According to GFN1-xTB (tight binding), fluorite-type CoSi2 has a volume of 13.7 Å³/atom. Experiment gives it a volume of 12.87 Å³/atom (diffraction).